tetragonal PbGaSbO₄ (P4₂/m) | HSE06 | theoretical band gap E_g: 2.98 eV
trigonal Ba₂Ge₃Si (P3̄m1) | HSE06 | theoretical band gap E_g: 0.00 eV
NiThN2 (P4/mmm) | r2SCAN | theoretical band gap E_g: 0.00 eV
tetragonal Ag₂BeSiSe₄ (I4̄) | HSE06 | theoretical band gap E_g: 2.48 eV
trirutile-type Al₂TeO₆ | DD-RSH-CAM with spin-orbit coupling | theoretical band gap E_g: 6.06 eV
triclinic Zn₄Ga₃Al₅O₁₆ (P1) | HSE06 | theoretical band gap E_g: 4.11 eV
trigonal K₃₁Ga₁₁Te₁₂ (P3) | HSE06 | theoretical band gap E_g: 0.96 eV
perovskite YTiO3 (Pnma) | HSE06 | theoretical band gap E_g: 2.09 eV; vs experiment: band gap 1.0 eV (orthorhombic perovskite, Mott gap)
trigonal CaY₃Si₈CN₁₃ (P3) | HSE06 | theoretical band gap E_g: 4.36 eV
orthorhombic CuBi (Pmma) | r2SCAN+rVV10 | theoretical band gap E_g: 0.00 eV; vs experiment: CuBi (phase not stated): band gap 0 eV (a metal, no gap)
monoclinic AgBi₂₃Al₈O₄₈ (Pm) | r2SCANh | theoretical band gap E_g: 1.58 eV
triclinic CaYAlHfO₆ (P1̄) | HSE06 | theoretical band gap E_g: 6.62 eV
tetragonal Sm₅Pt₂Pb (I4/mcm) | r2SCAN (remark: 4f levels left out) | theoretical band gap E_g: 0.00 eV
CdAl31As31Po (R3m) | r2SCANh | theoretical band gap E_g: 1.95 eV
trigonal Nd₈Al₃N₆ (P3̄m1) | r2SCAN (remark: 4f levels left out) | theoretical band gap E_g: 0.00 eV
TiV2O4 (Fd-3m) | HSE06 | theoretical band gap E_g: 2.18 eV
tetragonal Rb₂UO₄ (rubidium uranate) (I4/mmm) | r2SCAN+U | theoretical band gap E_g: 2.16 eV
NaSc6RuI12 (R-3) | HSE06 | theoretical band gap E_g: 1.15 eV
trigonal Hf₃HgB₄Bi (P3m1) | r2SCAN | theoretical band gap E_g: 0.00 eV
monoclinic Hf₄TiC₄N (C2/m) | r2SCAN | theoretical band gap E_g: 0.00 eV
MgHfN2 (I41/amd) | HSE06 | theoretical band gap E_g: 1.78 eV
Ho2Si2O7 (P21/c) | HSE06 (remark: 4f levels left out) | theoretical band gap E_g: 6.88 eV
Be3WN4 (Pmn21) | r2SCAN | theoretical band gap E_g: 3.34 eV
monoclinic BaV₂TeO₈ (P2₁/c) | HSE06 | theoretical band gap E_g: 3.89 eV
GaTaO4 (I41md) | r2SCANh | theoretical band gap E_g: 3.84 eV; vs experiment: GaTaO4 (P2/c): band gap 4.61 eV (powder, diffuse reflectance)
monoclinic YSnF₇ (P2₁) | HSE06 | theoretical band gap E_g: 7.23 eV
orthorhombic Ag₂S (silver sulphide) (P2₁2₁2₁) | HSE06 | theoretical band gap E_g: 0.75 eV; vs experiment: Ag2S (α, P21/c): band gap 0.9 eV (bulk, approximate value)
orthorhombic Ca₂AgN (Cmcm) | r2SCAN | theoretical band gap E_g: 0.00 eV
monoclinic Cs₂Cu₄ScReTe₄Se₄ (C2) | HSE06 | theoretical band gap E_g: 0.78 eV
trigonal Ba₃₅ZnO₃₆ (P3m1) | r2SCAN0 | theoretical band gap E_g: 4.92 eV
Al5O6(AsO4) (Pmn21) | r2SCAN | theoretical band gap E_g: 4.62 eV
Mg4Cd4Zn7GeSe16 (P-4) | HSEsol | theoretical band gap E_g: 0.73 eV